Al3B5As8 (space group Pm) was studied in rev-vdW-DF2, where its shortest distance from B to its first shell of neighbours equals 1.731 Å and its longest distance from B to its first shell of neighbours equals 2.154 Å. tetragonal CrCuTe$_{2}$ (space group P-4m2) (uniaxially strained by +1% along [100]) was studied in DFT (LDA), where its calculated band gap equals 0.00 eV. Within DFT (LDA), trigonal Hg$_{3}$S$_{2}$Te (space group P3m1) is found to have a volume of 27.6 Å³/atom. Within DFT-r2SCAN, CsCl-type AlFe (biaxially strained by +1.6% in the (001) plane) is found to have a net moment of 0.98 μB/atom. Within DFT-PBE, HfSnTe4 (space group I-4) (-2.4% biaxial strain in the (001) plane) is found to have a calculated band gap of 0.25 eV. A free-standing 2D crystal of PbMgO$_{2}$ (ε$_{biax}$ = +1.5% in plane) was studied in RPBE (remark: doubtful), where its electron affinity equals 1.91 eV. Ruddlesden-Popper TiSr$_{2}$O$_{4}$ was studied in DFT-PBE, where its volume equals 14.0 Å³/atom. Experimentally, it has a volume of 13.58 Å³/atom (diffraction). rhombohedral NbVLi$_{2}$S$_{6}$ (space group R3) was studied in DFT-PBE, where its energy of formation equals -0.85 eV/atom. ScInN2 (space group R-3m) (-1.2% biaxial strain in the (0001) plane) was studied in PET-OMAD-S (machine-learned potential), where its volume equals 11.6 Å³/atom. Within DFT-PBE, cubic SnTe$_{2}$ (space group Fd-3m) is found to have a density of states within about 0.4 eV of the Fermi level of 0.639 states/eV per atom. Cd3SSeTe (space group Cm) was studied in PET-OMAD-S (machine-learned potential), where its shear modulus (Hill average) equals 14.71 GPa, its Young's modulus (Hill average) equals 40.15 GPa, its Poisson's ratio (Hill average) equals 0.365, its longitudinal speed of sound in a polycrystal equals 3.530 km/s, its transverse speed of sound in a polycrystal equals 1.630 km/s and its elastic Debye temperature equals 178.4 K. hexagonal ordered CuTe$_{0.5}$Se$_{0.5}$ (space group P-6m2) was studied in MACE-MPA-0 (machine-learned potential) (remark: doubtful: it relaxed to a cell whose proportions differ from the given one's by over 8%), where its volume equals 19.2 Å³/atom.